Computed values

Within rev-vdW-DF2, Cs2Pd3Se4 (Fmmm) (remark: without LO-TO splitting) is found to have a highest zone-center phonon of 247 cm-1.
Mg3Y2La (P4/mmm) (on the lattice of Mg3Y2Sc) was studied in HSE (remark: without LO-TO splitting), where its highest zone-center phonon equals 247 cm-1.
monoclinic BaSrSn₂S₄ (P2/m, monoclinic) was studied in GGA-PBEsol (remark: without LO-TO splitting), where its highest zone-center phonon equals 240 cm-1.
Within r2SCAN+D3(BJ), rhombohedral CdAl₂S₄ (R-3m, rhombohedral) (on the lattice of MgAl2S4) (remark: without LO-TO splitting) is found to have a highest zone-center phonon of 606 cm-1. When CdAl2S4 (I-4) is measured, the highest zone-centre phonon is 447 cm⁻¹ (at room temperature, by Raman scattering, on a single crystal).
Within rev-vdW-DF2, hexagonal BiTeCl (P6₃mc, hexagonal) (remark: without LO-TO splitting) is found to have a highest zone-center phonon of 190 cm-1.
Ag2Pd2SnSb (P4mm) was studied in r²SCAN (remark: without LO-TO splitting), where its highest zone-center phonon equals 161 cm-1.
Within r²SCAN, RbBa2TaO5 (Immm) (-1.6% biaxial strain in the (010) plane) (remark: without LO-TO splitting) is found to have a highest zone-center phonon of 691 cm-1.
AlTe (R-3m) (started as C2/m) was studied in r2SCAN+D3(BJ) (remark: without LO-TO splitting), where its highest zone-center phonon equals 445 cm-1.
SrGeP2O8 (C2/m) (-1% uniaxial strain along [010]) was studied in r²SCAN (remark: without LO-TO splitting), where its highest zone-center phonon equals 1212 cm-1.
Within SG4, tetragonal MgSc₂Sn (P4/mmm, tetragonal) (remark: without LO-TO splitting) is found to have a highest zone-center phonon of 276 cm-1.
Within MACE-MPA-0 (machine-learned potential), tetragonal Sr₃PtO₄ (I4/mmm, tetragonal) (on the lattice of Ba3PtO4) (remark: without LO-TO splitting) is found to have a highest zone-center phonon of 481 cm-1.
Within r²SCAN, monoclinic La₂Rh₂Ag (P2/m, monoclinic) (-2.4% biaxial strain in the (001) plane) (remark: without LO-TO splitting) is found to have a highest zone-center phonon of 153 cm-1.
Be3CdSeTe3 (R3m) (on the lattice of Be3ZnSeTe3) was studied in r²SCAN (remark: without LO-TO splitting), where its highest zone-center phonon equals 570 cm-1.
Within PET-OMat-S (machine-learned potential), monoclinic MoSnS₂Te₂ (C2, monoclinic) (remark: without LO-TO splitting) is found to have a highest zone-center phonon of 455 cm-1.
Within r²SCAN, trigonal Pb₃SrNb₂O₉ (P-3m1, trigonal) (remark: without LO-TO splitting) is found to have a highest zone-center phonon of 860 cm-1.
rhombohedral SrGaB₂O₆ (R-3, rhombohedral) (+1% biaxial strain in the (0001) plane, other dimensions held) was studied in PET-OMat-S (machine-learned potential) (remark: without LO-TO splitting), where its highest zone-center phonon equals 1157 cm-1.
MgCdHg2S4 (I-42m) was studied in r²SCAN (remark: without LO-TO splitting), where its highest zone-center phonon equals 334 cm-1.
MgGa2Se4 (R-3m) (on the lattice of MgAl2Se4) was studied in vdW-DF3-opt2 (remark: without LO-TO splitting), where its highest zone-center phonon equals 312 cm-1.
Within PET-OMat-S (machine-learned potential), KLaS2 (R-3m) (+1.5% uniaxial strain along [1-100]) (remark: without LO-TO splitting) is found to have a highest zone-center phonon of 231 cm-1.
Within rVV10, trigonal ZrW₃S₇Se (P3m1, trigonal) (remark: without LO-TO splitting) is found to have a highest zone-center phonon of 379 cm-1.
tetragonal YNiHgSi₂ (I-4m2, tetragonal) was studied in SOGGA (remark: without LO-TO splitting), where its highest zone-center phonon equals 490 cm-1.
Within r²SCAN, delafossite CuGaO₂ (R-3m, rhombohedral) (at 2.5 GPa) (remark: without LO-TO splitting) is found to have a highest zone-center phonon of 738 cm-1. When CuGaO2 (rhombohedral delafossite, R-3m) at ambient pressure is measured, the highest zone-centre phonon is 729 cm⁻¹ (Raman spectroscopy).
Within GGA-PBEsol, orthorhombic CdZnO₂ (Pmn2₁, orthorhombic) (remark: without LO-TO splitting) is found to have a highest zone-center phonon of 525 cm-1.
Within GFN1-xTB (tight binding), SnGe4Si (Imm2) (remark: without LO-TO splitting) is found to have a highest zone-center phonon of 338 cm-1.